Relaxed structures from a DFT study of Ru on Si's site in HfSiO4 (I41/amd)

They can include metastable forms and reference structures, such as a clean host or a free molecule. Learned potentials proposed many of the starting structures, and made any amorphous part.

A periodic cell (Hf16O64RuSi15, charge +4), relaxed in DD-RSH-CAM with forces of up to 0.12 eV/Å left:
96
Lattice="6.5812 -6.5812 5.9708 6.5812 6.5812 5.9708 -6.5812 -6.5812 5.9708" pbc="T T T"
O 0.422 0.3 1.224
O 1.188 -1.651 2.638
O -1.203 -1.581 2.617
Si -0.016 -1.622 3.72
Hf 3.369 1.647 3.74
O 3.32 -2.865 4.116
O 3.26 -0.435 4.141
O -0.015 -0.355 4.735
O -0.012 -2.824 4.799
Hf -0.02 -4.936 5.229
Si 3.275 -1.661 5.207
O -4.484 -4.933 5.593
O 2.441 -4.934 5.571
O 2.061 1.645 5.65
O 4.477 1.646 5.62
O -2.068 -4.937 5.654
O 4.49 -1.676 6.285
O 2.068 -1.645 6.286
O 5.04 -4.939 6.407
Si -3.29 -4.935 6.706
Hf -0.012 -1.67 6.718
Hf 6.559 -1.464 6.687
Si 3.277 1.646 6.713
Hf 6.559 4.757 6.688
Si 3.411 -4.936 6.833
O 0.027 -6.128 7.095
O 0.027 -3.743 7.094
O 6.542 0.475 7.135
O 6.542 2.817 7.136
O 6.995 -3.584 7.201
O -3.371 -6.125 7.796
O -3.367 -3.744 7.796
O 3.311 0.444 7.784
O 3.311 2.848 7.784
O 3.215 -6.143 7.866
O 3.224 -3.728 7.868
Ru 6.341 -4.935 7.991
Hf -3.292 -8.223 8.194
Hf 3.259 -8.237 8.216
Si -0.039 -4.936 8.169
Hf 3.259 -1.633 8.215
Si 6.549 1.646 8.233
O -1.217 -8.205 8.618
O 1.18 -8.243 8.625
O -1.217 -1.666 8.618
O 5.378 -1.708 8.587
O 1.18 -1.63 8.625
O 7.77 -1.639 8.608
O 5.165 -4.969 9.15
O -1.245 -4.936 9.237
O 1.1 -4.934 9.303
O 5.374 1.645 9.316
O 7.75 1.645 9.302
O 7.65 -4.933 9.36
Hf 9.778 1.646 9.558
Si -0.022 -8.23 9.697
Si 6.565 -1.67 9.69
Si -0.022 -1.641 9.697
Hf 3.336 1.646 9.667
Hf 3.047 -4.934 9.752
O 3.286 -9.436 10.108
O 3.253 -7.014 10.132
O 3.255 -2.856 10.132
O 9.842 -2.854 10.112
O 3.285 -0.434 10.109
O 9.901 -0.424 10.087
O 6.564 -2.944 10.696
O -0.019 -9.442 10.793
O -0.033 -7.007 10.764
O -0.034 -2.864 10.765
O 6.57 -0.471 10.771
O -0.018 -0.428 10.792
Hf 0.147 -11.517 10.951
Si 3.273 -8.231 11.191
Hf -0.062 -4.935 11.173
Si 3.273 -1.639 11.191
Si 9.856 -1.628 11.178
Hf 6.569 -4.938 11.375
O 4.454 -4.935 11.549
O 2.009 -4.935 11.618
O 2.056 -8.219 12.258
O 4.483 -8.238 12.267
O 2.056 -1.652 12.259
O 4.483 -1.632 12.267
O 8.648 -1.646 12.256
O 11.071 -1.612 12.256
Si 3.261 -4.935 12.639
Hf 6.57 -1.62 12.689
O 6.507 -6.143 13.123
O 6.507 -3.728 13.121
O 3.26 -6.136 13.717
O 3.259 -3.735 13.717
Hf 3.29 -8.228 14.165
Si 6.513 -4.935 14.174
O 7.78 -4.935 15.171
O 5.352 -4.935 15.311

A periodic cell (Hf16O64RuSi15, charge +2, net moment 2 μB), relaxed in DD-RSH-CAM:
96
Lattice="6.5812 -6.5812 5.9708 6.5812 6.5812 5.9708 -6.5812 -6.5812 5.9708" pbc="T T T"
O -1.197 -1.623 2.646
O 1.198 -1.622 2.647
Si 0 -1.635 3.734
Hf 3.414 1.645 3.753
O 3.296 -2.849 4.15
O 3.302 -0.431 4.153
O 0 -2.837 4.809
O -0.001 -0.401 4.786
Hf 0 -4.937 5.225
Si 3.295 -1.642 5.225
O -2.1 -4.936 5.641
O 2.1 -4.937 5.641
O -4.536 -4.937 5.665
O 4.536 -4.937 5.664
O 2.097 1.644 5.655
O 4.516 1.645 5.652
O 2.088 -1.641 6.3
O 4.506 -1.635 6.297
Si -3.302 -4.937 6.717
Si 3.302 -4.937 6.716
Hf 0 -1.666 6.715
Hf 6.581 -1.522 6.697
Si 3.301 1.644 6.729
Hf 6.581 4.813 6.697
O 6.579 -6.201 7.053
O 0 -6.139 7.121
O 0 -3.735 7.121
O 6.581 -3.67 7.053
O 6.581 0.462 7.141
O 6.582 2.828 7.141
O -3.312 -6.135 7.803
O 3.313 -6.134 7.804
O -3.314 -3.74 7.804
O 3.313 -3.739 7.803
O 3.306 0.442 7.802
O 3.306 2.847 7.802
Hf -3.287 -8.231 8.21
Hf 3.287 -8.231 8.21
Si 0 -4.937 8.184
Ru 6.582 -4.936 8.211
Hf 3.287 -1.642 8.21
Si 6.581 1.645 8.236
O -1.203 -8.212 8.619
O 1.203 -8.212 8.619
O -1.203 -1.662 8.619
O 1.203 -1.662 8.619
O 5.384 -1.669 8.617
O 7.779 -1.668 8.617
O -1.183 -4.936 9.28
O 1.184 -4.936 9.28
O 5.379 1.644 9.299
O 7.783 1.644 9.299
O 5.315 -4.939 9.367
O 7.848 -4.942 9.367
Si 0 -8.217 9.691
Hf 3.168 -4.937 9.723
Si 0 -1.656 9.691
Si 6.581 -1.658 9.704
Hf 3.311 1.645 9.706
Hf 9.852 1.644 9.706
O 3.286 -9.43 10.121
O 3.28 -7.012 10.124
O 3.279 -2.861 10.123
O 9.883 -2.861 10.123
O 3.286 -0.443 10.121
O 9.877 -0.443 10.121
O 0 -9.421 10.766
O 0 -7.002 10.768
O 0 -2.871 10.769
O 6.582 -2.893 10.754
O 0 -0.452 10.766
O 6.581 -0.457 10.78
Hf 0 -11.518 11.047
Si 3.287 -8.223 11.196
Hf 0 -4.936 11.196
Si 3.287 -1.65 11.196
Si 9.876 -1.65 11.196
Hf 6.581 -4.938 11.345
O 2.066 -4.937 11.623
O 4.485 -4.937 11.626
O 2.076 -8.216 12.268
O 4.493 -8.223 12.271
O 2.076 -1.657 12.268
O 4.494 -1.652 12.27
O 8.669 -1.651 12.27
O 11.087 -1.657 12.268
Si 3.281 -4.937 12.7
Hf 6.581 -1.626 12.686
O 6.582 -6.142 13.119
O 6.582 -3.731 13.118
O 3.275 -6.14 13.772
O 3.275 -3.734 13.772
Hf 3.294 -8.224 14.181
Si 6.582 -4.936 14.181
O 5.376 -4.936 15.244
O 7.787 -4.936 15.244

A periodic cell (Hf16O64RuSi15, charge +1, net moment 1 μB), relaxed in DD-RSH-CAM with forces of up to 0.17 eV/Å left:
96
Lattice="6.5812 -6.5812 5.9708 6.5812 6.5812 5.9708 -6.5812 -6.5812 5.9708" pbc="T T T"
O -1.194 -1.611 2.639
O 1.203 -1.624 2.654
Si -0.001 -1.638 3.731
Hf 3.378 1.638 3.756
O 3.295 -2.853 4.151
O 3.31 -0.44 4.15
O -0.002 -2.849 4.798
O -0.023 -0.431 4.811
Hf -0.001 -4.94 5.22
Si 3.294 -1.646 5.223
O 4.503 -4.963 5.632
O -4.503 -4.918 5.634
O -2.087 -4.938 5.648
O 2.088 -4.944 5.646
O 2.101 1.643 5.678
O 4.514 1.641 5.653
O 2.086 -1.643 6.295
O 4.5 -1.633 6.297
Si -3.298 -4.939 6.714
Si 3.298 -4.941 6.713
Hf -0.005 -1.666 6.706
Hf 6.581 -1.57 6.687
Si 3.308 1.642 6.738
Hf 6.586 4.853 6.688
O 6.665 -6.198 6.98
O 6.496 -3.681 6.98
O 0.002 -6.143 7.12
O 0 -3.738 7.12
O 6.58 0.449 7.14
O 6.582 2.834 7.14
O -3.308 -6.144 7.791
O 3.324 -6.134 7.804
O -3.324 -3.746 7.806
O 3.309 -3.738 7.792
O 3.312 0.437 7.808
O 3.316 2.85 7.805
Hf -3.29 -8.232 8.207
Hf 3.295 -8.227 8.212
Si 0 -4.94 8.188
Ru 6.582 -4.939 8.217
Hf 3.29 -1.65 8.209
Si 6.582 1.641 8.227
O -1.204 -8.209 8.609
O 1.209 -8.204 8.61
O -1.208 -1.676 8.611
O 1.204 -1.672 8.608
O 5.379 -1.674 8.624
O 7.776 -1.688 8.611
O -1.19 -4.94 9.277
O 1.191 -4.94 9.276
O 5.379 1.642 9.294
O 7.784 1.64 9.296
O 7.854 -5.03 9.427
O 5.309 -4.854 9.427
Si 0.002 -8.212 9.678
Hf 3.204 -4.939 9.731
Si -0.001 -1.668 9.679
Si 6.582 -1.661 9.702
Hf 3.306 1.645 9.713
Hf 9.857 1.639 9.707
O 3.296 -9.427 10.114
O 3.282 -7.015 10.126
O 3.272 -2.859 10.12
O 9.881 -2.864 10.125
O 9.867 -0.455 10.113
O 3.286 -0.445 10.121
O 0.002 -9.419 10.737
O -0.002 -0.461 10.738
O -0.001 -7.007 10.763
O 0 -2.873 10.764
O 6.606 -2.869 10.78
O 6.585 -0.451 10.77
Hf 0.001 -11.521 11.09
Si 3.288 -8.227 11.193
Hf 0.002 -4.941 11.196
Si 3.288 -1.653 11.193
Si 9.876 -1.653 11.194
Hf 6.58 -4.941 11.306
O 2.068 -4.94 11.625
O 4.482 -4.942 11.651
O 2.076 -8.224 12.261
O 4.488 -8.234 12.272
O 2.083 -1.666 12.267
O 4.496 -1.656 12.264
O 11.086 -1.657 12.263
O 8.676 -1.647 12.274
Si 3.274 -4.942 12.71
Hf 6.583 -1.634 12.679
O 6.581 -6.149 13.118
O 6.583 -3.732 13.117
O 3.265 -6.15 13.776
O 3.269 -3.736 13.778
Hf 3.287 -8.235 14.174
Si 6.581 -4.94 14.181
O 5.373 -4.941 15.242
O 7.79 -4.939 15.242

A periodic cell (Hf16O64RuSi15, charge -1, net moment 1 μB), relaxed in DD-RSH-CAM:
96
Lattice="6.5812 -6.5812 5.9708 6.5812 6.5812 5.9708 -6.5812 -6.5812 5.9708" pbc="T T T"
O -1.201 -1.599 2.65
O 1.201 -1.598 2.65
Si 0 -1.63 3.727
Hf 3.281 1.644 3.799
O 3.285 -2.843 4.149
O 3.306 -0.439 4.159
O 0 -2.86 4.782
O 0 -0.473 4.852
Hf 0.001 -4.937 5.225
Si 3.293 -1.644 5.225
O -4.467 -4.937 5.601
O 4.466 -4.937 5.6
O -2.078 -4.937 5.668
O 2.078 -4.937 5.668
O 4.521 1.644 5.666
O 2.115 1.645 5.772
O 2.094 -1.652 6.3
O 4.497 -1.631 6.291
Si -3.307 -4.937 6.723
Si 3.307 -4.937 6.723
Hf 0.001 -1.661 6.699
Hf 6.581 -1.654 6.651
Hf 6.581 4.949 6.653
O 6.579 -6.197 6.826
O 6.579 -3.671 6.821
Si 3.342 1.645 6.774
O 0 -6.136 7.119
O 0 -3.738 7.118
O 6.582 0.44 7.147
O 6.582 2.852 7.148
O -3.337 -6.138 7.8
O 3.337 -6.139 7.8
O -3.339 -3.736 7.8
O 3.339 -3.736 7.8
O 3.354 0.431 7.834
O 3.354 2.858 7.834
Hf -3.304 -8.214 8.211
Hf 3.304 -8.214 8.209
Si 0.001 -4.937 8.204
Ru 6.584 -4.928 8.21
Hf 3.304 -1.66 8.21
Si 6.581 1.646 8.217
O -1.213 -8.164 8.586
O 1.214 -8.164 8.586
O -1.213 -1.709 8.588
O 1.214 -1.709 8.588
O 5.38 -1.693 8.62
O 7.782 -1.693 8.62
O -1.205 -4.937 9.273
O 1.207 -4.937 9.273
O 5.383 1.645 9.302
O 7.78 1.645 9.302
Si 0 -8.175 9.646
O 5.319 -4.945 9.597
O 7.845 -4.945 9.598
Si 0 -1.697 9.647
Si 6.581 -1.663 9.697
Hf 3.305 1.644 9.723
Hf 9.857 1.644 9.724
Hf 3.302 -4.937 9.767
O 3.296 -9.424 10.121
O 3.276 -7.021 10.129
O 3.277 -2.853 10.129
O 9.886 -2.854 10.129
O 3.296 -0.45 10.121
O 9.867 -0.45 10.12
O 0 -9.402 10.647
O 0.001 -0.47 10.65
O 0 -6.997 10.754
O 0 -2.875 10.755
O 6.581 -2.824 10.818
O 6.581 -0.435 10.753
Hf -0.001 -11.518 11.116
Si 3.288 -8.225 11.196
Hf 0 -4.935 11.195
Si 3.288 -1.649 11.196
Si 9.874 -1.649 11.195
Hf 6.582 -4.939 11.276
O 2.061 -4.937 11.636
O 4.466 -4.936 11.742
O 2.084 -8.213 12.262
O 4.487 -8.233 12.272
O 2.084 -1.66 12.263
O 11.079 -1.661 12.262
O 4.488 -1.642 12.271
O 8.675 -1.641 12.27
Si 3.24 -4.937 12.744
Hf 6.582 -1.632 12.667
O 6.581 -6.162 13.138
O 6.581 -3.712 13.137
O 3.228 -6.15 13.804
O 3.227 -3.724 13.804
Hf 3.278 -8.241 14.182
Si 6.582 -4.937 14.181
O 5.356 -4.937 15.224
O 7.806 -4.937 15.225

A periodic cell (Hf16O64RuSi15, charge -2, net moment 2 μB), relaxed in DD-RSH-CAM with forces of up to 0.20 eV/Å left:
96
Lattice="6.5812 -6.5812 5.9708 6.5812 6.5812 5.9708 -6.5812 -6.5812 5.9708" pbc="T T T"
O -1.194 -1.599 2.642
O 1.225 -1.62 2.692
Si -0.005 -1.633 3.728
O 1.343 1.307 3.685
Hf 3.287 1.616 3.825
O 3.367 -0.472 4.144
O 3.302 -2.87 4.175
O -0.01 -2.87 4.779
O -0.09 -0.497 4.87
Hf -0.006 -4.942 5.224
Si 3.286 -1.651 5.225
O 4.439 -5.029 5.579
O -4.482 -4.869 5.625
O -2.088 -4.934 5.667
O 2.066 -4.948 5.671
O 4.527 1.638 5.679
O 2.12 1.693 5.807
O 2.067 -1.635 6.276
O 4.465 -1.569 6.306
Hf 6.554 -1.651 6.625
Si -3.31 -4.944 6.732
Si 3.304 -4.942 6.722
Hf -0.019 -1.663 6.697
Hf 6.592 5.013 6.664
O 6.24 -3.594 6.764
Si 3.351 1.659 6.79
O 6.712 -6.202 6.853
O -0.002 -6.138 7.117
O -0.007 -3.744 7.12
O 6.574 0.45 7.143
O 6.589 2.862 7.149
O -3.297 -6.169 7.772
O 3.338 -6.131 7.809
O -3.34 -3.754 7.821
O 3.317 -3.712 7.758
O 3.377 2.87 7.848
O 3.339 0.446 7.85
Hf -3.298 -8.223 8.212
Hf 3.319 -8.199 8.211
Si 0.011 -4.942 8.21
Ru 6.817 -4.7 8.21
Hf 3.296 -1.653 8.208
Si 6.576 1.656 8.21
O -1.198 -8.18 8.571
O 1.226 -8.141 8.572
O -1.226 -1.719 8.589
O 1.199 -1.697 8.581
O 5.35 -1.653 8.648
O 7.764 -1.697 8.599
O -1.194 -4.944 9.278
O 1.218 -4.929 9.271
O 5.38 1.643 9.303
O 7.774 1.637 9.301
Si 0.015 -8.167 9.63
O 5.316 -4.806 9.567
Si -0.011 -1.697 9.647
Si 6.574 -1.666 9.689
Hf 9.855 1.626 9.722
Hf 3.291 1.656 9.733
Hf 3.37 -4.927 9.757
O 3.301 -9.416 10.115
O 3.289 -7.02 10.137
O 9.868 -2.865 10.134
O 3.253 -2.837 10.114
O 9.844 -0.472 10.103
O 3.269 -0.432 10.144
O 0.052 -9.398 10.614
O -0.031 -0.466 10.64
O -0.006 -6.991 10.741
O 0.003 -2.87 10.751
O 6.649 -2.837 10.797
O 6.585 -0.444 10.754
Hf -0.027 -11.521 11.177
Si 3.281 -8.227 11.198
Hf 6.578 -4.964 11.214
Hf 0.017 -4.92 11.196
Si 9.872 -1.656 11.194
Si 3.287 -1.65 11.195
O 2.067 -4.934 11.641
O 4.471 -4.967 11.752
O 4.504 -1.668 12.247
O 4.466 -8.255 12.288
O 2.072 -8.232 12.258
O 2.1 -1.684 12.276
O 8.684 -1.636 12.276
O 11.079 -1.647 12.255
Si 3.241 -4.948 12.745
Hf 6.593 -1.646 12.659
O 6.577 -6.163 13.135
O 6.58 -3.716 13.13
O 3.219 -6.163 13.803
O 3.24 -3.738 13.81
Hf 3.261 -8.257 14.18
Si 6.582 -4.936 14.181
O 5.356 -4.94 15.228
O 7.803 -4.939 15.232

A periodic cell (Hf16O64RuSi15, charge -3, net moment 1 μB), relaxed in DD-RSH-CAM:
96
Lattice="6.5812 -6.5812 5.9708 6.5812 6.5812 5.9708 -6.5812 -6.5812 5.9708" pbc="T T T"
O -1.191 -1.609 2.657
O 1.23 -1.637 2.681
Si 0.01 -1.64 3.729
Hf 3.3 1.613 3.826
O 3.295 -0.478 4.13
O 3.328 -2.877 4.203
O -0.01 -2.865 4.786
O -0.007 -0.483 4.844
Hf -0.003 -4.943 5.216
Si 3.276 -1.64 5.236
O 4.373 -5.211 5.539
O -4.446 -4.947 5.604
O -2.067 -4.952 5.659
O 2.045 -4.931 5.67
O 4.532 1.623 5.69
O 2.122 1.617 5.769
O 2.057 -1.657 6.288
O 4.436 -1.452 6.312
Hf 6.534 -1.777 6.65
Si -3.288 -4.966 6.725
Si 3.294 -4.963 6.714
O 5.718 -3.569 6.656
Hf -0.005 -1.637 6.721
Hf 6.596 5.111 6.712
Si 3.338 1.639 6.78
O 6.656 -6.095 7.023
O -0.001 -6.141 7.12
O -0.007 -3.731 7.134
O 6.586 2.868 7.148
O 6.6 0.428 7.157
O -3.256 -6.176 7.782
O 3.3 -6.146 7.809
O -3.27 -3.748 7.784
O 3.266 -3.724 7.751
O 3.355 2.869 7.822
O 3.318 0.446 7.862
Ru 7.087 -4.184 7.958
Hf -3.281 -8.229 8.221
Hf 3.322 -8.207 8.211
Si 0.023 -4.939 8.216
Hf 3.292 -1.655 8.208
Si 6.577 1.651 8.2
O -1.178 -8.221 8.622
O 1.242 -8.138 8.57
O 7.739 -1.935 8.623
O -1.221 -1.677 8.62
O 1.199 -1.663 8.617
O 5.331 -1.618 8.662
O -1.183 -4.944 9.282
O 1.225 -4.936 9.278
O 5.379 1.645 9.295
O 7.778 1.65 9.295
O 7.956 -4.99 9.536
O 5.344 -4.885 9.467
Si 0.061 -8.181 9.664
Hf 3.429 -4.933 9.729
Si -0.008 -1.67 9.692
Si 6.544 -1.701 9.703
Hf 3.27 1.642 9.724
Hf 9.864 1.608 9.714
O 3.306 -9.424 10.128
O 3.3 -7.029 10.138
O 9.931 -2.876 10.143
O 3.28 -2.845 10.128
O 9.77 -0.505 10.067
O 3.285 -0.446 10.142
O 0.214 -9.403 10.66
O 0.005 -6.998 10.749
O -0.025 -0.451 10.721
O 6.625 -0.452 10.73
O 0.006 -2.863 10.764
O 6.555 -2.832 10.843
Hf 6.581 -4.957 11.098
Si 3.291 -8.228 11.207
Hf 0.037 -4.928 11.209
Si 3.292 -1.651 11.204
Si 9.878 -1.661 11.191
Hf -0.054 -11.492 11.309
O 2.083 -4.934 11.643
O 4.493 -4.954 11.724
O 2.108 -8.214 12.297
O 4.498 -8.24 12.278
O 2.099 -1.652 12.284
O 4.502 -1.653 12.272
O 8.681 -1.666 12.263
O 11.079 -1.613 12.262
Si 3.265 -4.945 12.73
Hf 6.597 -1.665 12.684
O 6.566 -6.165 13.134
O 6.602 -3.711 13.138
O 3.242 -6.163 13.792
O 3.256 -3.732 13.797
Hf 3.286 -8.267 14.175
Si 6.584 -4.937 14.186
O 7.811 -4.953 15.226
O 5.349 -4.916 15.227

A periodic cell (Hf16O64RuSi15, charge -4), relaxed in DD-RSH-CAM:
96
Lattice="6.5812 -6.5812 5.9708 6.5812 6.5812 5.9708 -6.5812 -6.5812 5.9708" pbc="T T T"
O -1.213 -1.629 2.649
O 1.2 -1.638 2.663
Si -0.011 -1.638 3.719
Hf 3.292 1.618 3.849
O 3.301 -0.474 4.146
O 3.311 -2.872 4.186
O -0.008 -2.855 4.773
O -0.033 -0.482 4.835
Hf -0.114 -4.948 5.161
Si 3.276 -1.651 5.232
O 4.359 -5.216 5.525
O -4.474 -5.039 5.51
O -2.011 -4.943 5.453
O 2.034 -4.926 5.655
O 4.532 1.616 5.695
O 2.119 1.629 5.794
O 2.056 -1.654 6.283
O 4.449 -1.492 6.299
O 5.735 -3.613 6.647
Hf 6.545 -1.82 6.637
Si 3.269 -4.971 6.696
Hf -0.019 -1.66 6.702
Hf 6.563 5.064 6.691
Si 3.343 1.639 6.8
O 6.552 -6.141 7.01
O -0.029 -6.153 7.105
Si -4.187 -4.798 7.087
O -0.032 -3.723 7.137
O 6.642 0.401 7.106
O 6.619 2.856 7.09
O 3.263 -3.734 7.746
O 3.284 -6.152 7.8
O -3.488 -6.112 7.839
O -3.19 -3.705 7.814
O 3.333 0.426 7.847
O 3.362 2.885 7.812
Ru 6.997 -4.378 7.983
Si 6.62 1.633 8.135
Hf -3.318 -8.16 8.203
Hf 3.296 -8.222 8.212
Si -0.024 -4.947 8.187
Hf 3.285 -1.65 8.201
O -1.21 -8.205 8.609
O 1.212 -8.146 8.556
O 7.723 -1.985 8.612
O -1.229 -1.663 8.606
O 1.189 -1.674 8.601
O 5.336 -1.661 8.634
O 5.4 1.634 9.162
O 7.794 1.647 9.245
O -1.205 -4.987 9.286
O 1.19 -4.947 9.253
O 5.322 -4.872 9.483
Si 0.03 -8.192 9.644
O 7.912 -5.029 9.602
Hf 3.404 -4.933 9.716
Si -0.017 -1.679 9.67
Si 6.537 -1.721 9.691
Hf 9.833 1.618 9.711
Hf 3.357 1.628 9.807
O 3.269 -9.401 10.108
O 3.28 -7.021 10.134
O 3.264 -2.86 10.137
O 3.28 -0.489 10.089
O 9.752 -0.509 10.06
O 9.918 -2.879 10.166
O 0.173 -9.418 10.639
O -0.002 -7.024 10.742
O -0.019 -2.877 10.733
O -0.041 -0.47 10.709
O 6.622 -0.471 10.701
O 6.526 -2.844 10.84
Hf 6.56 -4.963 11.148
Hf -0.066 -11.513 11.244
Si 3.284 -8.226 11.2
Hf 0.029 -4.951 11.171
Si 9.854 -1.654 11.192
Si 3.272 -1.645 11.193
O 2.076 -4.936 11.616
O 4.477 -4.952 11.726
O 2.098 -8.23 12.288
O 4.491 -8.212 12.264
O 8.655 -1.659 12.259
O 2.067 -1.636 12.259
O 4.471 -1.62 12.273
O 11.058 -1.615 12.256
Si 3.245 -4.929 12.726
Hf 6.569 -1.648 12.666
O 6.554 -6.165 13.12
O 6.573 -3.71 13.133
O 3.224 -6.15 13.781
O 3.233 -3.704 13.775
Hf 3.286 -8.283 14.176
Si 6.582 -4.94 14.182
O 7.796 -4.959 15.215
O 5.339 -4.924 15.22

A periodic cell (Hf16O64RuSi15, charge -2, net moment 4 μB), relaxed in DD-RSH-CAM with forces of up to 0.23 eV/Å left:
96
Lattice="6.5812 -6.5812 5.9708 6.5812 6.5812 5.9708 -6.5812 -6.5812 5.9708" pbc="T T T"
O -1.207 -1.619 2.659
O 1.216 -1.607 2.684
Si -0.007 -1.641 3.729
O 1.375 1.32 3.689
Hf 3.318 1.625 3.844
O 3.363 -0.466 4.15
O 3.292 -2.863 4.168
O -0.006 -2.879 4.78
O -0.06 -0.509 4.877
Hf -0.012 -4.948 5.225
Si 3.287 -1.65 5.225
O 4.427 -4.999 5.572
O -4.494 -4.904 5.632
O -2.097 -4.939 5.662
O 2.058 -4.943 5.67
O 4.53 1.642 5.686
O 2.117 1.7 5.814
O 2.074 -1.645 6.283
O 4.471 -1.571 6.299
Hf 6.562 -1.62 6.606
Si -3.313 -4.946 6.734
Si 3.296 -4.944 6.72
Hf -0.012 -1.67 6.701
Hf 6.577 5.035 6.671
O 6.249 -3.562 6.76
Si 3.348 1.659 6.795
O 6.546 -6.193 6.883
O -0.007 -6.142 7.118
O -0.011 -3.748 7.121
O 6.575 0.458 7.138
O 6.588 2.866 7.15
O -3.286 -6.165 7.779
O 3.317 -6.144 7.791
O -3.314 -3.744 7.811
O 3.331 -3.721 7.765
O 3.338 0.441 7.848
O 3.372 2.866 7.857
Hf -3.3 -8.216 8.212
Hf 3.314 -8.205 8.21
Si 0.017 -4.947 8.211
Ru 6.954 -4.562 8.209
Hf 3.303 -1.656 8.209
Si 6.571 1.662 8.21
O -1.203 -8.181 8.573
O 1.222 -8.146 8.563
O -1.219 -1.709 8.591
O 1.206 -1.703 8.583
O 7.774 -1.669 8.61
O 5.353 -1.641 8.641
O -1.186 -4.943 9.282
O 1.222 -4.93 9.271
O 5.376 1.637 9.302
O 7.77 1.633 9.299
O 5.326 -4.973 9.537
Si 0.016 -8.17 9.626
Si -0.003 -1.694 9.648
Hf 3.391 -4.941 9.749
Si 6.572 -1.669 9.687
Hf 3.285 1.648 9.733
Hf 9.848 1.632 9.719
O 3.29 -9.428 10.126
O 3.274 -7.029 10.134
O 9.871 -2.86 10.128
O 3.276 -2.847 10.119
O 9.852 -0.465 10.109
O 3.271 -0.442 10.137
O 0.06 -9.401 10.606
O -0.009 -0.461 10.641
O -0.002 -6.988 10.734
O 0.001 -2.867 10.75
O 6.614 -2.849 10.789
O 6.579 -0.453 10.759
Hf -0.045 -11.533 11.177
Si 3.282 -8.232 11.198
Hf 6.566 -4.981 11.214
Hf 0.028 -4.909 11.196
Si 3.284 -1.653 11.196
Si 9.868 -1.655 11.193
O 2.07 -4.936 11.642
O 4.476 -4.946 11.751
O 2.077 -8.229 12.264
O 4.473 -8.247 12.282
O 2.09 -1.662 12.272
O 4.495 -1.666 12.255
O 11.07 -1.662 12.257
O 8.671 -1.647 12.265
Si 3.243 -4.94 12.743
Hf 6.585 -1.653 12.659
O 6.574 -6.165 13.133
O 6.573 -3.719 13.131
O 3.229 -6.156 13.8
O 3.233 -3.731 13.808
Hf 3.269 -8.249 14.181
Si 6.579 -4.939 14.181
O 5.353 -4.943 15.229
O 7.8 -4.947 15.231

A periodic cell (Hf16O64RuSi15, net moment 2 μB), relaxed in DD-RSH-CAM with forces of up to 0.23 eV/Å left:
96
Lattice="6.5812 -6.5812 5.9708 6.5812 6.5812 5.9708 -6.5812 -6.5812 5.9708" pbc="T T T"
O -1.195 -1.594 2.642
O 1.201 -1.605 2.654
Si -0.002 -1.629 3.731
Hf 3.322 1.639 3.781
O 3.29 -2.847 4.152
O 3.309 -0.44 4.156
O -0.001 -2.854 4.787
O -0.025 -0.456 4.843
Hf -0.001 -4.936 5.224
Si 3.292 -1.645 5.226
O 4.48 -4.963 5.606
O -4.481 -4.911 5.608
O -2.083 -4.935 5.664
O 2.083 -4.939 5.662
O 4.518 1.645 5.659
O 2.11 1.652 5.731
O 2.09 -1.647 6.299
O 4.498 -1.628 6.294
Si -3.308 -4.935 6.719
Si 3.308 -4.939 6.718
Hf -0.006 -1.66 6.701
Hf 6.578 -1.614 6.667
Hf 6.587 4.905 6.67
Si 3.329 1.647 6.758
O 6.672 -6.179 6.874
O 6.487 -3.692 6.872
O 0.002 -6.137 7.12
O 0 -3.736 7.121
O 6.58 0.444 7.146
O 6.583 2.846 7.145
O -3.33 -6.138 7.797
O 3.342 -6.131 7.807
O -3.343 -3.742 7.808
O 3.331 -3.736 7.797
O 3.335 0.438 7.822
O 3.34 2.857 7.821
Hf -3.297 -8.222 8.209
Hf 3.301 -8.218 8.214
Si 0 -4.937 8.198
Ru 6.585 -4.933 8.21
Hf 3.297 -1.651 8.212
Si 6.582 1.645 8.222
O -1.207 -8.183 8.598
O 1.213 -8.178 8.598
O -1.212 -1.696 8.6
O 1.206 -1.691 8.598
O 5.381 -1.687 8.623
O 7.776 -1.698 8.613
O -1.2 -4.938 9.276
O 1.201 -4.935 9.275
O 5.38 1.646 9.299
O 7.782 1.643 9.3
O 7.825 -5.032 9.548
O 5.339 -4.847 9.546
Si 0.003 -8.189 9.662
Si -0.002 -1.684 9.663
Si 6.583 -1.664 9.702
Hf 3.305 1.65 9.72
Hf 9.858 1.64 9.715
Hf 3.261 -4.933 9.755
O 3.3 -9.42 10.115
O 3.284 -7.013 10.131
O 3.273 -2.854 10.126
O 9.878 -2.86 10.13
O 9.863 -0.455 10.114
O 3.292 -0.445 10.122
O 0.006 -9.408 10.689
O -0.007 -0.466 10.69
O 0 -7 10.761
O -0.001 -2.873 10.762
O 6.608 -2.837 10.813
O 6.583 -0.439 10.758
Hf 0.001 -11.517 11.094
Si 3.287 -8.224 11.195
Hf 0.002 -4.937 11.197
Si 3.289 -1.648 11.195
Si 9.875 -1.65 11.196
Hf 6.58 -4.938 11.298
O 2.063 -4.937 11.63
O 4.472 -4.943 11.702
O 2.076 -8.221 12.26
O 4.483 -8.237 12.276
O 2.084 -1.664 12.264
O 11.086 -1.652 12.261
O 4.492 -1.645 12.268
O 8.68 -1.637 12.277
Si 3.253 -4.94 12.729
Hf 6.585 -1.633 12.673
O 6.581 -6.154 13.131
O 6.583 -3.72 13.13
O 3.242 -6.15 13.792
O 3.246 -3.73 13.792
Hf 3.28 -8.237 14.177
Si 6.581 -4.937 14.181
O 5.364 -4.938 15.232
O 7.799 -4.936 15.231
